Simulation summary

Sc5Rh4Si6 (Immm)
functional: r²SCAN+rVV10
bulk modulus B: 143 GPa

ZnGa2GeN4 (I-42m)
functional: r²SCAN
phononic thermal conductivity κph parallel to the crystallographic a axis at room temperature from the BTE at the r2SCAN level: 84.71 W m-1 K-1
b-axis κl at room temperature obtained by solving the BTE with the r²SCAN functional: 84.71 W m-1 K-1
lattice thermal conductivity κL in the c direction at room temperature from the phonon BTE with the r2SCAN functional: 88.58 W m-1 K-1
r2SCAN BTE mean free path Λ50 at 50% thermal conductivity accumulation at room temperature: 330.3 nm
mean κ_lat at room temperature with no phonon–isotope scattering (r2SCAN phonon BTE): 95.37 W m-1 K-1
four-phonon contribution to the total scattering rate of heat-carrying phonons at room temperature (BTE, r2SCAN): 3.3 %

Th2SeI2 (R-3m)
functional: rev-vdW-DF2
formation enthalpy: -1.3 eV per atom

YCu2Si2 (I4/mmm)
functional: r²SCAN
mean atomic volume: 16 A^3/atom

Ruddlesden-Popper Sr2MnO4
functional: r²SCAN with the gap of HSE06, with independent particles
k (film, λ = 248 nm): 1.12
n_film(248 nm): 2.25

wurtzite HgSe (P63mc)
functional: r²SCAN
bulk modulus B: 50 GPa
experiment: HgSe (zincblende, F-43m): bulk modulus = 50 GPa

Hf4N3 (R3m)
functional: r²SCAN, for the best-conducting or the mean polarisation
remark: above a zero of ε1 at 0.26 eV that is too damped to count
lowest plasmon resonance energy (max-conductivity or avg. polarization): 18.64 eV

TaBr4Cl (P-1)
functional: HSE06
calculated Eg (direct): 3.17 eV

Fe5GeB2 (I4/mcm)
functional: r²SCAN
G: 114 GPa
E-modulus: 286 GPa

galena (PbS) (Fm-3m)
functional: r²SCAN
mean atomic volume: 27 A^3/atom
experiment: volume = 26.06 Å³/atom (250 K, diffraction)

Zr4Co4Ge7 (I4/mmm)
functional: r²SCAN
bulk modulus B: 152 GPa

PbSnSe2 (R-3m)
functional: r²SCAN
mean atomic volume: 28 A^3/atom

Cu3Mn3O8 (P43212)
functional: r²SCAN+U
magnetic moment: 0.6 μB/atom

Ta2Fe3Ga (P63/mmc)
functional: r²SCAN
mass density: 12.14 g/cc
signed distance to the hull of all other phases (positive above): -37 meV atom⁻¹
cohesive energy (E_coh): 5.67 eV per atom
density of states at the Fermi level: 0.69 per eV per atom

Fe10OF19 (Amm2)
functional: r²SCAN+U
formation enthalpy: -2.5 eV per atom

GeSe2 (Fdd2)
functional: HSE06+D3
formation enthalpy: -0.3 eV per atom
experiment: GeSe2 (phase not stated): formation enthalpy = -93.2 kJ/mol (298.15 K)